Calculated properties

According to DFT (LDA), Ti4Ta4SiGe3 (Amm2) (on the lattice of Zr4Ta4SiGe3) has a computed E<sub>g</sub> of 0.0 eV. At the DD-PBE0 level, CsHgInBr6 (P312) shows a computed E<sub>g</sub> of 4.6 eV. According to hybrid DFT (HSE06), CdCN<sub>2</sub> (R-3m) ((0001) in-plane biaxial strain of -0.5%) has a computed E<sub>g</sub> of 3.6 eV. According to r2SCAN-L, Cs<sub>2</sub>TeCl<sub>4</sub>I<sub>2</sub> (I4/m) has a computed E<sub>g</sub> of 1.8 eV. At the HSE12s+SOC level, Ni<sub>2</sub>HfGe<sub>2</sub> (I4/mmm) shows a computed E<sub>g</sub> of 0.0 eV. At the rev-vdW-DF2 level, PdSe<sub>2</sub> (Pbca) (-1% strain applied along the [100] axis) shows a computed E<sub>g</sub> of 0.0 eV. As measured, unstrained PdSe2 (distorted pyrite-type orthorhombic, Pbca) has a band gap of 0.4 eV. According to hybrid DFT (HSE06), Be2CuAlTe4 (I-42m) (at 1.5 GPa) has a computed E<sub>g</sub> of 2.3 eV. According to PBE0, MgCdGe2As4 (I-4) (+1% uniaxial strain along [100]) has a computed E<sub>g</sub> of 1.6 eV. At the GW (G₀W₀@r2SCAN) level, InGaZnO<sub>4</sub> (R3m) shows a computed E<sub>g</sub> of 3.1 eV. As measured, InGaZnO4 (phase not stated) has a band gap of 3.4 eV. According to evGW0@r2SCAN, SrCaSnO<sub>4</sub> (Pmc2<sub>1</sub>) has a computed E<sub>g</sub> of 4.7 eV. According to DFT-PBEsol, Ca<sub>2</sub>Se<sub>3</sub> (I4<sub>1</sub>md) has a computed E<sub>g</sub> of 0.0 eV. At the DFT (r2SCAN) level, YHfGa<sub>6</sub> (P4/mmm) shows a computed E<sub>g</sub> of 0.0 eV. At the hybrid DFT (HSE06) level, Co<sub>3</sub>PtSi<sub>4</sub> (R3) (keeping the Co<sub>3</sub>NiSi<sub>4</sub> lattice) shows a computed E<sub>g</sub> of 0.0 eV. At the DFT-PBEsol level, MgSc<sub>2</sub>Se<sub>2</sub>Te<sub>2</sub> (P1) shows a computed E<sub>g</sub> of 1.6 eV. At the r2SCANh level, InP (Cmc2<sub>1</sub>) shows a computed E<sub>g</sub> of 1.6 eV. When InP (zincblende, F-43m) is measured, the band gap is 1.34 eV (300 K). At the hybrid DFT (HSE06) level, ordered Mg<sub>0.2</sub>Zn<sub>0.8</sub>Se (I-4m2) (-4.5% (001) biaxial strain, out-of-plane dimension fixed) shows a computed E<sub>g</sub> of 3.0 eV. According to B1WC, Ga4CN2O (I-42m) has a computed E<sub>g</sub> of 2.6 eV. At the DD-RSH-CAM level, Li<sub>2</sub>GaBS<sub>4</sub> (I-4) shows a computed E<sub>g</sub> of 4.7 eV. According to vdW-DF-C09, SrZn2 (I41/amd) has a computed E<sub>g</sub> of 0.0 eV. According to vdW-DF, Ta<sub>4</sub>VC<sub>2</sub>N<sub>3</sub> (P3m1) has a computed E<sub>g</sub> of 0.0 eV. At the HISS+SOC level, La<sub>2</sub>RhNiB<sub>2</sub>N<sub>2</sub> (P-4m2) shows a computed E<sub>g</sub> of 0.0 eV. At the GW (G₀W₀@LDA) level, rock-salt NaCl shows a computed E<sub>g</sub> of 8.1 eV. In the lab, it shows an optical gap of 7.9 eV (lowest absorption peak). According to DFT (LDA), ordered In<sub>0.75</sub>Ga<sub>0.25</sub>P<sub>0.5</sub>Sb<sub>0.5</sub> (C2/m) (keeping the In<sub>3</sub>GaAs<sub>2</sub>Sb<sub>2</sub> lattice) has a computed E<sub>g</sub> of 0.0 eV. At the hybrid DFT (HSE06) level, Cs2SnCl2I2 (I4/mmm) (+1.6% biaxial strain in the (100) plane) shows a computed E<sub>g</sub> of 2.2 eV. Measurements on unstrained Cs2SnCl2I2 (I4/mmm) find an optical gap of 2.62 eV. According to M05, Ca2Si (Fm-3m) (+1.5% uniaxial strain along [001]) has a computed E<sub>g</sub> of 1.7 eV. As measured, unstrained Ca2Si (Pnma) has a band gap of 0.9 eV (298 K, from conductivity slope or optical absorption edge, not stated which). According to MS-B86bl, LaCu<sub>2</sub>BiO<sub>2</sub>S<sub>2</sub> (P4mm) (keeping the LaCu<sub>2</sub>BiO<sub>2</sub>Se<sub>2</sub> lattice) has a computed E<sub>g</sub> of 0.2 eV. At the hybrid DFT (HSE06) level, In<sub>2</sub>SnTeO<sub>8</sub> (Cmmm) shows a computed E<sub>g</sub> of 2.6 eV. At the TASK level, ordered In<sub>0.25</sub>Ga<sub>0.75</sub>Sb (R3m) shows a computed E<sub>g</sub> of 0.3 eV. As measured, In0.25Ga0.75Sb (alloy, F-43m) has a band gap of 0.5 eV (polycrystal, 300 K, electrical and optical). According to HSE06+D3(BJ), 1T-HfSe<sub>2</sub> (+1% strain along the [0001] axis, no transverse cell relaxation) has a computed E<sub>g</sub> of 1.2 eV. As measured, unstrained HfSe2 (P-3m1) has a band gap of 1.24 eV (300 K, transmittance and thermoreflectance). According to MGGAC, LaNiCuSi (P6<sub>3</sub>mc) has a computed E<sub>g</sub> of 0.0 eV. At the DFT (r2SCAN) level, BiInO<sub>3</sub> (R3c) shows a computed E<sub>g</sub> of 3.5 eV. At the rev-vdW-DF2 level, InS (F-43m) shows a computed E<sub>g</sub> of 0.0 eV. Experiment gives InS (orthorhombic, Pnnm) a band gap of 2.07 eV (4.2 K).